DFT results

Crystal	Space group	System	measured	Functional	Calculated smallest valence-to-conduction band gap at the same k-point [eV]
kesterite copper zinc silicon sulfide	I-4	-	Cu2ZnSiS4 (wurtz-stannite, Pmn21): smallest direct gap = 3.48 eV (single crystal, E parallel to c, extrapolated to 0 K, piezoreflectance)	PBEsol	1.570
h-ScN	P63/mmc	-	ScN (rock-salt, Fm-3m): smallest direct gap = 2.1 eV	B3LYP	2.723
O9Pb3Ti2Zr	Cmm2	+2.4% [010] uniaxial strain	-	PBE	2.770
HgCl2 (mercuric chloride)	-	2D sheet	-	r2SCAN	2.893
BaHfS3	P4mm	on the lattice of SrHfS3	-	HSE06@PBE	1.994
Al3GaN4	P-43m	ε_biax = -1% in the (001) plane	Al0.75Ga0.25N (alloy, wurtzite, P63mc): band gap = 5.25 eV (film, 300 K, deep-UV photoluminescence)	GW (G0W0 from PBE)	4.702
Ge2N8SiZr3	Pm	-	-	LDA	1.977
BaCdOS	Cmcm	-	-	HSE06@PBE	2.744